DFT results

[r2SCAN+rVV10] Cd5Se4S in P3m1: modulus of elasticity in shear = 14 GPa, tensile modulus = 39 GPa
[PBEsol] Ba2YCu3O7 in Pmmm, No. 47: bulk modulus K = 132 GPa; vs experiment: bulk modulus = 114.8 GPa (single crystal, high-pressure X-ray diffraction)
[r2SCAN, intrinsic part, bands filled at 300 K] Nb3GaC in Cmcm: collinear spin Hall conductivity from r2SCAN with spins parallel to the spin current = 79 ħ/e S/cm, r2SCAN SHC = -541 ħ/e S/cm
[r2SCAN] SmPdIn in P-62m, No. 189: volume = 22.5 Å³/atom
[r2SCAN] NaIrO3 in Cmcm, No. 63: formation energy = -1.19 eV per atom
[r2SCAN] BiSbO4 in P-1, No. 2: lattice thermal conductivity along the most conductive direction at room temperature (BTE, r2SCAN) = 2.98 W m⁻¹ K⁻¹
[r2SCAN] Cd2SbBr in I-42d: theoretical density = 5.06 g cm⁻³, decomposition energy (negative if stable) = 46 meV/atom, cohesive energy E_c = 1.92 eV per atom
[r2SCAN+rVV10, without spin-orbit coupling, over all directions] Li2ZnSiTe4 in I-4: conduction-band effective mass = 0.77 mₑ